Hf2NbCN2 [I4mm], (110) surface, 9.0 Å film; GGA-PBEsol; mean density of states in a window of roughly ±0.2 eV centred on EF 0.356 states/eV per atom
CsCo2Se2 [I4/mmm], I substituting for Se, 1 in 10; HSE (remark: doubtful: it includes the strain energy of another functional's geometry); substitution energy E_sub 0.23 eV
rhombohedral AgAl [No. 166], gallium incorporated on the aluminum sublattice (next to 3 Ag and 9 Al), site fraction 1/16; GGA-PBEsol; mean density of states in a window of roughly ±0.4 eV centred on EF 0.279 states/eV per atom
tetragonal TaVSi [No. 129], (100) facet, 15.8-Å-thick slab; r2SCAN+SOC; E_vac − EF 4.40 eV
Sr5S4Se [C2/m], (100) surface, 6.1 Å film; r2SCAN+D3(BJ)-ATM; surface formation energy 1.37 J m⁻²
monoclinic Sr2SnSbP [No. 8]; r²SCAN; computed Eg 0.34 eV
orthorhombic Y2BiSbO8 [No. 65], (010) facet, 7.2-Å-thick slab; HSE; computed minimum direct energy gap 2.410 eV
orthorhombic Zr3Mn3Ir3SiGe2 [No. 44]; GGA-PBEsol; vL (polycrystal) 5.366 km/s; transverse acoustic velocity vT in polycrystalline form 2.649 km/s; elastic-constant Debye temperature TD 363.9 K
monoclinic La2AlSi [No. 11], (100) facet, 11.7-Å-thick slab; r2SCAN+D4; mean density of states in a window of roughly ±0.2 eV centred on EF 1.121 states/eV per atom
full-Heusler Co2MnGa, silicon incorporated on the manganese sublattice, site fraction 1/8; r²SCAN; a 5.678 Å; ⟨d⟩ from the doped site to its 8 NNs 2.387 Å; change in cell volume per atom 0.007 %
Ga2AlAs3 [C2], (100) surface, 6.0 Å film; GGA-PBEsol; computed Eg 0.19 eV
monoclinic Rb2InGaAs2O [No. 8]; optB88-vdW; ΔH_mix relative to Rb2In2As2O (C2/m) and Rb2Ga2As2O (C2/m) 7.289 meV atom⁻¹
orthorhombic WAl3 [No. 25], manganese incorporated on the tungsten sublattice, site fraction 1/8; r²SCAN; a 2.759 Å; lattice constant b 4.564 Å; lattice parameter c 4.806 Å; ⟨d⟩ from the doped site to its 12 NNs 2.773 Å; change in cell volume per atom -0.340 %
Al2Ga2NPAs2 [C2]; GGA-PBEsol; enthalpy of formation -0.44 eV atom⁻¹
tetragonal Ga7FeN [No. 107]; SevenNet-0 (machine-learned potential); atomic volume 14.9 Å3/atom
Zn2Sn2GeO8 [C2/m], (100) surface, 15.6 Å film; r²SCAN (remark: doubtful: it includes the strain energy of another functional's geometry); surface formation energy 0.36 J m⁻²
B19 VPt; r²SCAN; atomic volume 14.0 Å3/atom [experiment: VPt (P4/mmm): volume = 14.08 Å³/atom (diffraction)]
hexagonal Ca2RhIn3 [No. 194]; r²SCAN; enthalpy of formation -0.58 eV atom⁻¹
orthorhombic Ir2Pt [No. 63]; HLE17; computed Eg 0.00 eV
rhombohedral Ca4MgTe5 [No. 166]; r²SCAN; average electron effective mass 0.40 m0
monoclinic RbAg2AuSe2 [No. 12]; HSE; average distance between Ag and its 2 nearest neighbours 2.519 Å; average distance between Au and its 2 nearest neighbours 2.450 Å
hexagonal YHfPt4Ga2 [No. 187]; r²SCAN; atomic volume 17.9 Å3/atom
PtTa2S6 [C2/m], Se substituting for S (site 2 of 3), 1 in 18; r2SCAN+D3(BJ); a 11.94 Å; lattice constant b 3.281 Å; lattice parameter c 10.03 Å; ⟨d⟩ from the doped site to its 3 NNs 2.549 Å; change in cell volume per atom 1.165 %
orthorhombic Mg2BiPO6 [No. 63], selenium incorporated on the oxygen sublattice (4-fold site), site fraction 1/24; HSE; computed largest spacing between adjacent energy levels near the Fermi level 3.882 eV; computed highest occupied to lowest unoccupied eigenvalue gap 3.882 eV